{"formula": "RbLaO2", "sg": "R-3m", "xc": "r²SCAN+SOC", "r2SCAN band gap with spin-orbit coupling [eV]": 3.79}
{"formula": "ordered NaTa0.5Nb0.5N2", "sg": "#10", "xc": "r²SCAN+SOC", "r2SCAN band gap with spin-orbit coupling [eV]": 1.35}
{"formula": "AgHBr", "sg": "#69", "xc": "r²SCAN+SOC", "r2SCAN band gap with spin-orbit coupling [eV]": 2.26}
{"formula": "TlCuCdS2", "sg": "P2/c", "xc": "r²SCAN+SOC", "r2SCAN band gap with spin-orbit coupling [eV]": 1.44}
{"formula": "La3Si6N11", "sg": "#100", "xc": "r²SCAN+SOC", "r2SCAN band gap with spin-orbit coupling [eV]": 3.45}
{"formula": "LaTaON2", "sg": "P1", "experimental value": "LaTaON2 (monoclinic perovskite, C2/m): band gap = 1.95 eV (powder, UV-vis diffuse reflectance)", "xc": "r²SCAN+SOC", "r2SCAN band gap with spin-orbit coupling [eV]": 1.63}
{"formula": "Cs4(HSeO4)(HSO4)3", "sg": "P1", "xc": "r²SCAN+SOC", "r2SCAN band gap with spin-orbit coupling [eV]": 5.01}
{"formula": "Cs2AgScF6", "sg": "Fm-3m", "xc": "r²SCAN+SOC", "r2SCAN band gap with spin-orbit coupling [eV]": 4.19}
{"formula": "CuBiTl2Cl6", "sg": "#107", "xc": "r²SCAN+SOC", "r2SCAN band gap with spin-orbit coupling [eV]": 0.83}
{"formula": "LaCaPH2", "sg": "#63", "xc": "r²SCAN+SOC", "r2SCAN band gap with spin-orbit coupling [eV]": 0.78}
{"formula": "TiCs3Cl7", "sg": "#127", "xc": "r²SCAN+SOC", "r2SCAN band gap with spin-orbit coupling [eV]": 2.01}
{"formula": "AuTlCl3", "sg": "#12", "xc": "r²SCAN+SOC", "r2SCAN band gap with spin-orbit coupling [eV]": 0.84}
{"formula": "Ag3LaCl6", "sg": "#148", "xc": "r²SCAN+SOC", "r2SCAN band gap with spin-orbit coupling [eV]": 3.55}
{"formula": "SnAg2BaSeS3", "sg": "#1", "xc": "r²SCAN+SOC", "r2SCAN band gap with spin-orbit coupling [eV]": 0.68}
{"formula": "ordered Mg0.75Zn0.25Te", "sg": "#215", "xc": "r²SCAN+SOC", "r2SCAN band gap with spin-orbit coupling [eV]": 2.18}
{"formula": "C8H8Cu3I3N6S", "sg": "#2", "xc": "r²SCAN+SOC", "r2SCAN band gap with spin-orbit coupling [eV]": 2.12}
{"formula": "potassium bismuthide (K3Bi)", "sg": "#185", "xc": "r²SCAN+SOC", "r2SCAN band gap with spin-orbit coupling [eV]": 0.09}
{"formula": "inverse spinel magnesium orthostannate", "sg": "#74", "xc": "r²SCAN+SOC", "r2SCAN band gap with spin-orbit coupling [eV]": 3.47}
{"formula": "C22H32Na2O16", "sg": "#2", "xc": "r²SCAN+SOC", "r2SCAN band gap with spin-orbit coupling [eV]": 3.18}
{"formula": "GaBa2Se4", "sg": "#14", "experimental value": "band gap = 1.63 eV (UV/vis/NIR diffuse reflectance)", "xc": "r²SCAN+SOC", "r2SCAN band gap with spin-orbit coupling [eV]": 1.30}
{"formula": "Ca2SrPN", "sg": "#123", "xc": "r²SCAN+SOC", "r2SCAN band gap with spin-orbit coupling [eV]": 0.72}
{"formula": "ordered Sr0.5Ca0.5AgAs", "sg": "#164", "xc": "r²SCAN+SOC", "r2SCAN band gap with spin-orbit coupling [eV]": 0.05}
{"formula": "PaSr2Tl3Te6", "sg": "#12", "xc": "r²SCAN+SOC", "r2SCAN band gap with spin-orbit coupling [eV]": 0.80}
{"formula": "C14H26N4", "sg": "#2", "xc": "r²SCAN+SOC", "r2SCAN band gap with spin-orbit coupling [eV]": 2.57}
{"formula": "C7H7Br", "sg": "P21", "xc": "r²SCAN+SOC", "r2SCAN band gap with spin-orbit coupling [eV]": 3.61}
{"formula": "NaCuHfSe3", "sg": "Pnma", "experimental value": "NaCuHfSe3 (P21/m): band gap = 1.3 eV (powder, diffuse reflectance)", "xc": "r²SCAN+SOC", "r2SCAN band gap with spin-orbit coupling [eV]": 0.58}
{"formula": "CuLa2CsTeS3", "sg": "#63", "xc": "r²SCAN+SOC", "r2SCAN band gap with spin-orbit coupling [eV]": 1.54}
{"formula": "NaKCsH3", "sg": "#11", "xc": "r²SCAN+SOC", "r2SCAN band gap with spin-orbit coupling [eV]": 3.31}
{"formula": "K4CuAgAs2", "sg": "C2/m", "xc": "r²SCAN+SOC", "r2SCAN band gap with spin-orbit coupling [eV]": 1.42}
{"formula": "C13H14FIN2", "sg": "P-1", "xc": "r²SCAN+SOC", "r2SCAN band gap with spin-orbit coupling [eV]": 3.35}
{"formula": "Sr4GeTe5", "sg": "I4", "xc": "r²SCAN+SOC", "r2SCAN band gap with spin-orbit coupling [eV]": 2.00}
{"formula": "(C6H8N2)(C6I2F4)", "sg": "P-1", "xc": "r²SCAN+SOC", "r2SCAN band gap with spin-orbit coupling [eV]": 2.96}